{"compound": "HfMnCoSn intermetallic", "space_group": "No. 216", "method": "r2SCAN", "formation enthalpy [eV atom⁻¹]": -0.10}
{"compound": "Ti₂FeIr₂CuGa₂", "space_group": "No. 115", "method": "PBEsol", "density of states N(E) averaged over approximately EF ± 0.2 eV [states/eV per atom]": 0.503, "electron spin polarization in an energy window around EF [%]": 23.36, "largest on-site spin moment [μB]": 1.149}
{"compound": "MnGeN₂ (manganese germanium nitride)", "space_group": "No. 194", "method": "r2SCAN", "formation enthalpy [eV atom⁻¹]": -0.05}
{"compound": "lead indium aluminum fluoride PbInAlF₆", "space_group": "No. 149", "method": "WC", "theoretical lowest direct bandgap [eV]": 3.529}
{"compound": "PbGe2Br6", "space_group": "C2/m", "method": "PBEsol", "remark": "doubtful: it relaxed to a cell whose proportions differ from the given one's by over 8%", "volume per atom [Å³ per atom]": 42.2}
{"compound": "C₄H₈N₁₀O₈", "space_group": "No. 2", "system": "at 3 GPa", "method": "HSE06+D3(BJ)", "remark": "doubtful: the cell isn't fully relaxed", "theoretical bandgap [eV]": 3.76}
{"compound": "C11H13ClN2O", "space_group": "P-1", "system": "+0.5% uniaxial strain along [100]", "method": "B3PW91", "theoretical lowest direct bandgap [eV]": 4.569}
{"compound": "Pd₆Au₅In intermetallic", "space_group": "No. 10", "method": "r2SCAN", "lowest zone-center optical phonon frequency (negative if imaginary) [cm-1]": 37.86}
{"compound": "In₃B₃PSb₅", "space_group": "No. 25", "method": "PET-MAD-S 1.6 (machine-learned potential)", "formation enthalpy [eV atom⁻¹]": 0.63}
{"compound": "barium gold vanadium selenide BaAu₂VSe₄", "space_group": "No. 23", "system": "spins ferromagnetic", "method": "LDA", "remark": "doubtful: it includes the strain energy of another functional's geometry", "formation enthalpy [eV atom⁻¹]": -0.66}
{"compound": "strontium copper oxide Sr₂Cu₃O₅", "space_group": "No. 65", "system": "-1% biaxial strain in the (010) plane", "method": "r2SCAN", "volume per atom [Å³ per atom]": 13.0}
{"compound": "PbGe₃O₈", "space_group": "No. 12", "method": "r2SCAN", "formation enthalpy [eV atom⁻¹]": -1.58}
{"compound": "Sr₂Ca₂Sb₂Te", "space_group": "No. 139", "method": "HSE06", "volume per atom [Å³ per atom]": 38.9}
{"compound": "strontium bismuth oxide SrBi₂O₆", "space_group": "No. 162", "system": "+3% uniaxial strain along [11-20]", "method": "r2SCAN", "theoretical lowest direct bandgap [eV]": 1.781}
{"compound": "Y2Mn3CoSi4", "space_group": "P-4m2", "method": "PBEsol+DMFT", "largest persistent d-electron local moment in the paramagnet [μB]": 2.031, "highest instantaneous on-site magnetic moment of the d electrons [μB]": 2.645}
{"compound": "C₃HClTe₃", "space_group": "No. 14", "system": "at 2 GPa", "method": "r2SCAN+D3(BJ)", "maximum first-shell bond length around hydrogen [angstrom]": 1.082, "relative change in volume ΔV/V0 [%]": -10.36}
{"compound": "Co₅Ag₃ intermetallic", "space_group": "No. 156", "system": "spins ferromagnetic", "method": "PBEsol", "unit-cell edge length a [angstrom]": 2.632, "c lattice constant [angstrom]": 17.27, "ρ_calc [g/cm³]": 9.911, "mean nearest-neighbour (NN) spacing [angstrom]": 2.517}
{"compound": "beryllium iron germanide Be₄FeGe", "space_group": "No. 216", "method": "r2SCAN", "volume per atom [Å³ per atom]": 8.7}
{"compound": "YSe₂ (yttrium diselenide)", "space_group": "No. 71", "method": "MVS", "theoretical bandgap [eV]": 0.78}
{"compound": "TiFe₂In intermetallic", "space_group": "No. 123", "method": "SevenNet-0 (machine-learned potential)", "remark": "doubtful: it relaxed to a cell whose proportions differ from the given one's by over 8%; without LO-TO splitting", "highest-frequency Γ mode without LO–TO splitting [cm-1]": 226}
{"compound": "VRe intermetallic", "space_group": "No. 221", "method": "PBEsol+DMFT", "theoretical bandgap [eV]": 0.00}
{"compound": "Cd₂Hg₄S₅Se", "space_group": "No. 156", "method": "Stillinger-Weber (force field)", "incompressibility [GPa]": 64}
{"compound": "C40 NbSi2", "space_group": "P6222", "system": "+1.5% biaxial strain in the (10-10) plane", "method": "r2SCAN", "density of states N(E) averaged over approximately EF ± 0.2 eV [states/eV per atom]": 0.370, "E_strained − E_unstrained [meV/atom]": 9.175, "mean in-plane stress σ∥ (positive = tensile) [GPa]": 6.678}
{"compound": "ScCr₅ intermetallic", "space_group": "No. 12", "method": "r2SCAN", "formation enthalpy [eV atom⁻¹]": 0.48}
{"compound": "BaAgSeF", "space_group": "P4/nmm", "method": "r2SCAN", "volume per atom [Å³ per atom]": 22.4}
{"compound": "Ge₆SiC", "space_group": "No. 156", "system": "-3.6% biaxial strain in the (0001) plane", "method": "GFN1-xTB (tight binding)", "density of states N(E) averaged over approximately EF ± 0.2 eV [states/eV per atom]": 0.131, "E_strained − E_unstrained [meV/atom]": 29.42, "mean in-plane stress σ∥ (positive = tensile) [GPa]": -6.304}
{"compound": "Ag₂In₂GaSn₃ intermetallic", "space_group": "No. 21", "system": "+1% biaxial strain in the (100) plane", "method": "HSE06", "remark": "doubtful: it relaxed to a cell whose proportions differ from the given one's by over 8%", "density of states N(E) averaged over approximately EF ± 0.2 eV [states/eV per atom]": 0.338, "E_strained − E_unstrained [meV/atom]": 0.663, "mean in-plane stress σ∥ (positive = tensile) [GPa]": 0.671}
{"compound": "Ti₂H₃Br₃", "space_group": "No. 38", "method": "PBEsol+DMFT", "largest persistent d-electron local moment in the paramagnet [μB]": 0.451, "highest instantaneous on-site magnetic moment of the d electrons [μB]": 1.510, "quasiparticle mass enhancement factor m*/mb": 1.584}
{"compound": "Fe₅Al₃ intermetallic", "space_group": "No. 65", "system": "+1.5% uniaxial strain along [001]", "method": "r2SCAN", "remark": "doubtful: it relaxed to a cell whose proportions differ from the given one's by over 8%", "magnetic moment per atom [μB per atom]": 1.53}
{"compound": "Nb3B4", "space_group": "Immm", "method": "r2SCAN-L", "volume per atom [Å³ per atom]": 10.5, "experimental value": "volume 10.97 Å³/atom (diffraction)"}
{"compound": "Ir₆CdAl₅ intermetallic", "space_group": "No. 65", "method": "PET-MAD-S 1.6 (machine-learned potential)", "lowest zone-center optical phonon frequency (negative if imaginary) [cm-1]": 84.90}
{"compound": "Na2NiPbO4", "space_group": "P2/m", "method": "HSE06", "theoretical bandgap [eV]": 2.23}